In$_{3}$GaN$_{4}$ (space group No. 215), +1.5% (001) biaxial strain / PET-OMat-S+D3(BJ) (machine-learned potential) / cell volume per atom: 14.8 Å3/atom
MoSiC$_{2}$ (space group No. 115) / DFT (PBE) / electronic DOS in a window of about ±0.2 eV centered on the Fermi energy: 0.692 states/eV per atom / Fermi velocity averaged over the Fermi surface: 3.801 10⁵ m/s / Voigt–Reuss–Hill shear modulus: 67.12 GPa / Hill-averaged Young's modulus: 181.5 GPa / c$_{11}$: 320.6 GPa / c$_{12}$: 107.1 GPa
La2FeTiS6 (space group Fm-3m) / PW91 (remark: doubtful: it includes the strain energy of another functional's geometry) / heat of formation: -1.38 eV/atom
Ta3NbV2N6 (space group P321), +1.6% biaxial strain in the (0001) plane, other dimensions held / DFT (PBE) / strain energy E$_{s}$: 11.77 meV per atom / average in-plane stress (tensile positive): 10.57 GPa
GaAlN$_{2}$ (space group No. 156), -1% (0001) biaxial strain / GW (G0W0@PBE) / theoretical electronic band gap: 4.36 eV
Ga$_{8}$Te$_{3}$Se$_{3}$S$_{2}$ (space group No. 6) / HSE06@PBE / theoretical electronic band gap: 1.14 eV
alpha-MoSi2 (space group I4/mmm), +1% biaxial strain in the (110) plane / optB86b-vdW / electronic DOS in a window of about ±0.2 eV centered on the Fermi energy: 0.090 states/eV per atom
LaH$_{3}$ (space group No. 225), uniaxial strain ε = +0.5% along [110] / DFT (PBE) / cell volume per atom: 10.8 Å3/atom
HfVNb2N4 (space group P2/m), -1.6% biaxial strain in the (100) plane / DFT-LDA / a-axis lattice constant: 5.327 Å / cell parameter along the b axis: 3.009 Å / c-axis lattice parameter: 5.240 Å / ρ: 9.845 g cm⁻³ / mean distance to the closest neighbouring atom: 2.121 Å / shortest Hf–neighbor distance in the first coordination shell: 2.152 Å
ZrTiIr$_{4}$ (space group No. 216), at 10 GPa / DFT (PBEsol) / electronic DOS in a window of about ±0.2 eV centered on the Fermi energy: 1.037 states/eV per atom
Y$_{2}$Sc$_{2}$InGa$_{2}$N$_{7}$ (space group No. 44), -1% (010) biaxial strain / r2SCAN meta-GGA / cell volume per atom: 11.9 Å3/atom
bcc Ni / DFT (PBE) / net magnetic moment μ: 0.53 μ_B/atom [lab value: Ni (bcc, Im-3m): saturation moment per atom = 0.52 μB (film, grown on GaAs(100), thickness up to 3.5 nm)]
Cd$_{4}$ZnTe$_{5}$ (space group No. 44), -4.5% (001) biaxial strain / CHGNet 0.3.0+D3(BJ) (machine-learned potential) / cell volume per atom: 32.9 Å3/atom
Bi$_{2}$Co$_{4}$O$_{9}$ (space group No. 55) / PBE+U / net magnetic moment μ: 0.00 μ_B/atom
Ge$_{2}$NBr, 2D form / HSE06 hybrid DFT / theoretical electronic band gap: 1.26 eV
LaSc$_{2}$LuO$_{6}$ (space group No. 146) / MACE-MPA-0+D3(BJ) (machine-learned potential) / minimum optical phonon frequency ω$_{min}$ at the Γ point (imaginary modes negative): 110.3 1/cm
YSc$_{4}$In$_{3}$N$_{8}$ (space group No. 6) / DFT (PBEsol) / reciprocal of the direction-averaged inverse hole effective mass: 0.588 m_0
ZnS (space group P63/mmc) / r2SCAN meta-GGA / relative energy E$_{rel}$ vs. the P63mc (form 1) polymorph: 339.5 meV per atom
ZnO (space group P42/mnm) / DFT-LDA / Voigt–Reuss–Hill shear modulus: 33.25 GPa / Hill-averaged Young's modulus: 92.85 GPa / total energy per atom referenced to the wurtzite (B4) structure: 37.06 meV per atom [lab value: ZnO (P63mc): shear modulus = 45.5 GPa (single crystal, 298 K), Young's modulus = 123 GPa]
Mo$_{2}$SSe$_{3}$, 2D form, uniaxial strain of +3.2% parallel to the shortest primitive vector / HSE06@PBE / theoretical E$_{g}$ (direct): 1.997 eV
HfPtSi2 (space group Pmn21) / DFT (PBEsol) / heat of formation: -0.71 eV/atom
ZrSi$_{3}$O$_{8}$ (space group No. 5), applied [010]–[100] shear of +4.5% / HSE06@PBE / theoretical electronic band gap: 6.90 eV
CdF$_{2}$, 2D form, uniaxial strain of +1.6% parallel to the shortest primitive vector / PET-OMat-S (machine-learned potential) / strain energy E$_{s}$: 1.037 meV per atom / uniaxial stress as force per unit width (positive for tension): 0.567 N/m
Ru$_{2}$IrNi (space group No. 25) / PET-OMat-S (machine-learned potential) / cell volume per atom: 13.3 Å3/atom
CuCrTe$_{2}$ (space group No. 115), uniaxial strain ε = -1% along [100] / DFT-LDA / cell volume per atom: 25.7 Å3/atom
Mn$_{3}$Fe$_{8}$Co (space group No. 155) / DFT (PBEsol) / cell volume per atom: 9.9 Å3/atom
C$_{3}$Si$_{3}$N$_{8}$ (space group No. 166) / DFT (PBEsol) / cell volume per atom: 6.8 Å3/atom
W$_{3}$MoIr$_{2}$Cu$_{2}$ (space group No. 6), -3% (010) biaxial strain / r2SCAN meta-GGA / largest Cu–ligand distance in the first coordination shell: 2.761 Å / lattice strain Δd/d$_{0}$ of the (010) planes: 1.991 %
Co$_{5}$Pt$_{3}$Pd$_{2}$ (space group No. 10), without spin polarization / DFT (PBEsol) / cell volume per atom: 12.4 Å3/atom
YN (space group No. 187) / DFT (PBE) / cell volume per atom: 14.9 Å3/atom [lab value: YN (Fm-3m): volume = 14.50 Å³/atom (diffraction)]
In4Al4NP7 (space group Cm) / GFN1-xTB (tight binding) (remark: without LO-TO splitting) / ω$_{max}$(Γ): 443 1/cm
SiGe$_{3}$N$_{4}$O$_{2}$ (space group No. 1), uniaxial strain ε = +0.8% along [010] / DFT (PBE) / a-axis lattice constant: 5.100 Å / cell parameter along the b axis: 5.519 Å / c-axis lattice parameter: 5.473 Å / ρ: 4.032 g cm⁻³ / mean distance to the closest neighbouring atom: 1.747 Å / shortest Si–neighbor distance in the first coordination shell: 1.642 Å